Calculated properties

At the DFT-r2SCAN level, La<sub>2</sub>ScRh<sub>4</sub>As<sub>3</sub> (P-4m2) shows a formation energy per atom of -1.1 eV atom⁻¹.
At the r²SCAN+rVV10 level, C<sub>12</sub>H<sub>12</sub>Cl<sub>4</sub>N<sub>2</sub>Pd (P-1) shows a formation energy per atom of -0.2 eV atom⁻¹.
At the DFT-r2SCAN level, Ti<sub>6</sub>Ni<sub>7</sub>Zn<sub>16</sub> (Fm-3m) shows a formation energy per atom of -0.2 eV atom⁻¹.
According to DFT-r2SCAN, K2NaMoO3F3 (P42nm) has a formation energy per atom of -2.6 eV atom⁻¹.
At the DFT-r2SCAN level, sodium aluminum carbonate hydroxide (NaAl(CO<sub>3</sub>)(OH)<sub>2</sub>) (Imma) shows a formation energy per atom of -2.0 eV atom⁻¹. In the lab, it shows a formation enthalpy of -1963 kJ/mol (powder, 298 K, HCl solution calorimetry).
At the DFT-r2SCAN level, Tm<sub>2</sub>Te<sub>4</sub>O<sub>11</sub> (C2/c) shows a formation energy per atom of -2.0 eV atom⁻¹.
At the DFT-r2SCAN level, Sr<sub>2</sub>Pt<sub>2</sub>In (Immm) shows a formation energy per atom of -0.9 eV atom⁻¹.
According to r²SCAN+rVV10, C<sub>11</sub>H<sub>9</sub>F<sub>2</sub>NO<sub>2</sub> (P-1) has a formation energy per atom of -0.4 eV atom⁻¹.
According to DFT-r2SCAN, ZrPt<sub>9</sub>Sn<sub>2</sub> (P4/mmm) has a formation energy per atom of -0.6 eV atom⁻¹.
At the r²SCAN+rVV10 level, C<sub>13</sub>H<sub>8</sub>Br<sub>3</sub>CuN<sub>2</sub>O (Pc) shows a formation energy per atom of -0.1 eV atom⁻¹.
At the DFT-r2SCAN level, Sc4CoGa (C2/c) shows a formation energy per atom of -0.3 eV atom⁻¹.
At the DFT-r2SCAN level, YbPu(PO<sub>4</sub>)<sub>2</sub> (C2) shows a formation energy per atom of -3.1 eV atom⁻¹.
At the DFT-r2SCAN level, Hf<sub>3</sub>Zr<sub>3</sub>FeAl<sub>2</sub> (P-62m) shows a formation energy per atom of -0.2 eV atom⁻¹.
According to DFT-r2SCAN, VMoP<sub>2</sub> (P-3m1) has a formation energy per atom of -0.8 eV atom⁻¹.
At the r²SCAN+rVV10 level, CsHgBr<sub>3</sub> (Pm-3m) shows a formation energy per atom of -1.2 eV atom⁻¹.
According to r²SCAN+U+rVV10, MnSn<sub>2</sub>(BO<sub>3</sub>)<sub>2</sub> (C2/m) has a formation energy per atom of -2.0 eV atom⁻¹.
According to r²SCAN+rVV10, GaZrBr<sub>7</sub> (Pc) has a formation energy per atom of -1.3 eV atom⁻¹.
At the r²SCAN+rVV10 level, Fr4NaBr5 (I4) shows a formation energy per atom of -1.9 eV atom⁻¹.
According to DFT-r2SCAN, Mg<sub>2</sub>HfZr<sub>2</sub> (I4/mmm) has a formation energy per atom of 0.0 eV atom⁻¹.
At the DFT-r2SCAN level, La<sub>3</sub>Rh<sub>2</sub>Pd<sub>2</sub>Sn<sub>4</sub> (Immm) shows a formation energy per atom of -0.9 eV atom⁻¹.
At the DFT-r2SCAN level, Sc3Pt2Au3 (P-62m) shows a formation energy per atom of -1.0 eV atom⁻¹.
At the DFT-r2SCAN level, MgTi2Co2Ir2Al (P-4m2) shows a formation energy per atom of -0.7 eV atom⁻¹.
According to DFT-r2SCAN, Fe5Al (Cmmm) has a formation energy per atom of -0.1 eV atom⁻¹.
According to DFT-r2SCAN, Y<sub>4</sub>RuSe<sub>3</sub> (Cmmm) has a formation energy per atom of -1.6 eV atom⁻¹.